Computed values

Task: estimate the DFT (PBE) result for Gd2CuSi (Fm-3m).
Answer: volume 21.9 A^3/atom

Q: What does r2SCAN+U give for AlCrO3 (R3c)?
A: The volume is 9.1 A^3/atom.

Task: estimate the r2SCAN+rVV10 result for trigonal TlAgCdSe₂ (#164).
Answer: rigidity modulus 10.8 GPa and Young's modulus E 29.4 GPa

Task: estimate the hybrid DFT (HSE06) result for trigonal CdXe₂Br₂ (#164).
Answer: calculated bandgap energy 4.49 eV

Task: estimate the r2SCAN+D3 result for TeSe2 (P21212).
Answer: magnetic moment per atom 0.00 Bohr magnetons per atom

Q: What does r2SCAN+rVV10 give for triclinic VReO₆ (#1)?
A: The rigidity modulus is 48.3 GPa and the Young's modulus E is 115 GPa.

Q: What does hybrid DFT (HSE06) give for orthorhombic PbClF (#70)?
A: The calculated minimum direct band gap is 4.54 eV, the crystal density is 5.74 g/cm³ and the energy above the convex hull of competing phases is 99 meV/atom.
Experiment gives PbClF (P4/nmm) an optical gap of 4.59 eV (single crystal, transmission edge). Experiment gives PbClF (matlockite, P4/nmm) a density of 7.21 g/cm³.

Q: What does DFT (r2SCAN) give for orthorhombic PbTcO₃ (#74)?
A: The crystal density is 9.29 g/cm³ and the energy of cohesion is 5.02 eV/atom.